tetragonal La6MnZnN2 in I4/mmm by r²SCAN (remark: doubtful) -> mean atomic volume 25.1 Å³/atom
hexagonal YIn3 in P63/mmc by HSE -> mean atomic volume 24.8 Å³/atom; vs lab value: YIn3 (Pm-3m): volume 24.33 Å³/atom (diffraction)
tetragonal Ga2AlPBi2 in I-4m2 by GGA-PBEsol -> mean atomic volume 27.5 Å³/atom
delafossite copper aluminum oxide in R-3m by PET-OMat-S (machine-learned potential) -> mean atomic volume 10.2 Å³/atom; vs lab value: volume 10.04 Å³/atom (diffraction)
tetragonal Li2CaZnSb2 in P-4m2 by GGA-PBEsol -> mean atomic volume 25.1 Å³/atom
orthorhombic Nb2InB2 in Cmmm by r2SCAN-L -> mean atomic volume 13.9 Å³/atom
rhombohedral TeO3 (tellurium trioxide) in R-3c, at 2 GPa by PET-OMAD-S (machine-learned potential) -> mean atomic volume 12.0 Å³/atom; vs lab value: TeO3 (R-3c) at ambient pressure: volume 11.27 Å³/atom (diffraction)
CaWO4 in P2/c by HSE -> mean atomic volume 12.9 Å³/atom; vs lab value: CaWO4 (I41/a): volume 13.02 Å³/atom (298 K, diffraction)
Ba3Bi2O5Se in P4/mmm by GGA-PBEsol -> mean atomic volume 20.9 Å³/atom
trigonal BeZn2Se3 in P3m1 by GGA-PBEsol -> mean atomic volume 20.5 Å³/atom
monoclinic Ca2Tl3Al in Cm by LDA -> mean atomic volume 25.3 Å³/atom
hexagonal zinc telluride in P63mc by GGA-PBEsol -> mean atomic volume 27.9 Å³/atom; vs lab value: volume 27.59 Å³/atom (diffraction)
orthorhombic CdHgTe2 in Pmm2 by MACE-MPA-0 (machine-learned potential) -> mean atomic volume 36.9 Å³/atom
orthorhombic CsKAu2Se2 in Amm2 by PET-MAD-S 1.6 (machine-learned potential) -> mean atomic volume 33.9 Å³/atom
tetragonal Fr2CdH4 in I4/mmm by HSE -> mean atomic volume 21.8 Å³/atom
orthorhombic GeSi3 in Pmma by r²SCAN -> mean atomic volume 20.7 Å³/atom